Calculated properties

Ge2SeSnTe2 in #156
functional: PBE
θ_D from elastic constants: 210.0 K

BiSb3Se3Te3, 2D slab
functional: PBEsol
remark: doubtful
electron affinity (EA): 4.4 eV

Mg3AlCd3 in Cm
functional: PET-OMat-S (machine-learned potential)
Hill shear modulus: 13.21 GPa
Hill-averaged Young's modulus: 35.81 GPa
Γ-point frequency of the computational cell's topmost phonon branch: 240.6 1/cm

Co2LaNi2Zn in #40
functional: PBEsol
volume: 14 Å³ per atom

HfZrTi2O8 in Pmm2, P substituting for O (site 4 of 8), 1 in 16
functional: PBE
total spin moment m_s of the cell: 1 μB
maximum site-projected spin moment: 0.453 μB

lithium gallium disulfide (LiGaS2) in #5
functional: GW (G0W0 from PBE)
calculated band gap: 2.7 eV
measured: LiGaS2 (orthorhombic Pna21): band gap 4.15 eV (single crystal, optical absorption)

trilithium antimonide (Li3Sb) in #225, neutral V_Li (next to 8 Li), 32-atom host supercell, Sb-rich regime
functional: PBEsol+D3(BJ)
remark: doubtful: it includes the strain energy of another functional's geometry
E_f: 0.3 eV

alpha-zirconium monosilicide(010) slab, 7.6 Å thick film
functional: LDA
remark: doubtful: it includes the strain energy of another functional's geometry
surface energy σ: 2.1 J/m2

CdI2-type hafnium(IV) sulfide
functional: LDA
calculated band gap: 0.7 eV
measured: band gap 1.96 eV (1T octahedral layered)

AlB2-type vanadium diboride in #191, Fe_V, 1 out of 8
functional: PBE+rVV10L
remark: doubtful: it includes the strain energy of another functional's geometry
ΔE_sub: 2.3 eV

Al2AsP in #156, Hg_Al (next to 3 As and 1 P), 1 out of 18
functional: rSCAN
remark: doubtful: it includes the strain energy of another functional's geometry
ΔE_sub: 2.5 eV

Ga2PSb in P3m1, (11-20) surface, 4.1 Å film
functional: PBE
electron affinity (EA): 3.8 eV